First-principles data

| compound | symmetry | case | theory | remark | result | expt. |
|---|---|---|---|---|---|---|
| pyrochlore KOs₂O₆ | - | - | r²SCAN | in its own antiferromagnetic order | magnetization M 0.00 μ_B/atom | - |
| pyrite-type MnSe₂ | Pa-3, no. 205 | - | RPBE | - | volume 22.6 Å³/atom | volume 22.02 Å³/atom (diffraction) |
| H-phase Ti₂CS | - | - | optB86b-vdW | - | sound velocity, longitudinal 8.91 km s⁻¹; speed of sound (shear) 5.44 km s⁻¹; characteristic Debye temperature Θ 772 K | longitudinal speed of sound 8200 m/s (polycrystal), transverse speed of sound 5200 m/s, or 5.2 km/s (polycrystal), Debye temperature 611 K (211 MAX phase, calorimetric) |
| InAlP2 | I-42d | on the r2SCAN structure | r2SCANh | - | calculated energy gap 2.46 eV | In0.5Al0.5P (zincblende random alloy, F-43m): smallest direct gap 2.6 eV (film, low-temperature optical absorption) |
| BaSn₂S₅ | Pccn, no. 56 | - | vdW-DF2 | - | E_f -0.92 eV/atom | - |
| pyrite FeS₂ | - | - | HSE06+D3 | - | E_f -0.60 eV/atom | formation enthalpy -178.2 kJ/mol |
| bütschliite K₂Ca(CO₃)₂ | - | - | BEEF-vdW | - | volume 14.7 Å³/atom | volume 13.80 Å³/atom (diffraction) |
| B1 NaCl | - | geometry optimized with r2SCAN | r2SCAN with independent particles and HSE06's gap, at 589 nm | - | refractive index 1.60; linear birefringence 0.000 | refractive index 1.54 (rock salt, at 2000 nm) |
| B2 CsI | - | - | r2SCAN-L | without LO-TO splitting | ω_max(Γ) 58 cm-1 | highest zone-centre phonon 63.71 cm⁻¹ (measured phonon dispersion) |
| chalcopyrite CuAlSe₂ | - | - | GGA-PBE | - | a 5.648 angstrom; c 11.153 angstrom | a = 5.617, c = 10.92 Å (chalcopyrite, 298 K) |
| β-Bi₂Mo₂O₉ | - | - | HSE06+D3 | D3 may have made this false | calculated smallest valence-to-conduction band separation at the same k-point 3.81 eV | band gap 3.1 eV |
| cubic BAs | F-43m, no. 216 | - | vdW-DF3-opt2 | - | transverse optical phonon frequency at the Γ point 681 cm-1 | zone-centre TO phonon 704 cm⁻¹ (zincblende, 11B-dominated mode in natural-isotope BAs, no LO-TO splitting observed, Raman spectroscopy) |
| Ba₂Cu₃O₄Cl₂ | I4/mmm, no. 139 | - | AM05 | - | sound velocity, longitudinal 4.20 km s⁻¹; speed of sound (shear) 2.21 km s⁻¹; characteristic Debye temperature Θ 257 K | - |
| BaCrO4 | Pnma | - | HSE | - | volume 15.6 Å³/atom | volume 15.38 Å³/atom (diffraction) |
| zinc blende AlSb | - | lattice parameters and atomic positions from r2SCAN+rVV10 | HSE | - | calculated smallest valence-to-conduction band separation at the same k-point 2.32 eV | smallest direct gap 2.3 eV (zincblende, 295 K, critical point E0, electroreflectance) |
| green phase BaY₂CuO₅ | - | geometry optimized with r2SCAN | HSE | on the structure from r²SCAN | ε_∞ 4.18 | - |
| CrB-type NbB | - | - | SCAN | - | E_f -0.80 eV/atom | - |
| α-Cr₂O₃ | - | - | PBEsol, harmonic, on the crystal relaxed again in that | - | highest vibrational frequency at Γ including longitudinal-transverse optical splitting 667 cm-1 | - |
| VMoO₅ | P4/n, no. 85 | - | r2SCAN+rVV10 | - | a 6.546 angstrom; c 4.159 angstrom | a = 6.608, c = 4.265 Å |
| Ba5In4Te4S7 | Imm2 | - | r2SCAN0 | - | a 4.397 angstrom; length of lattice vector b 39.361 angstrom; c 7.409 angstrom | a = 4.376, b = 39.11, c = 7.345 Å (293 K, diffraction, on the paper's own axes) |
| defect chalcopyrite CdGa₂S₄ | I-4, no. 82 | - | r²SCAN | - | a 5.599 angstrom; c 10.204 angstrom | a = 5.577, c = 10.08 Å (thiogallate) |
| monoclinic MoO₂ | - | - | MS2 | - | volume 10.9 Å³/atom | volume 10.96 Å³/atom (diffraction) |
| AgBiP₂Se₆ | R-3, no. 148 | lattice parameters and atomic positions from r2SCAN+rVV10 | an optimally tuned hybrid with spin-orbit coupling | - | calculated energy gap 1.79 eV | band gap 1.44 eV (single crystal, optical transmission) |
| HgCl | I4/mmm | on the r2SCAN+rVV10 structure | r2SCANh | - | calculated energy gap 3.29 eV | band gap 3.5 eV |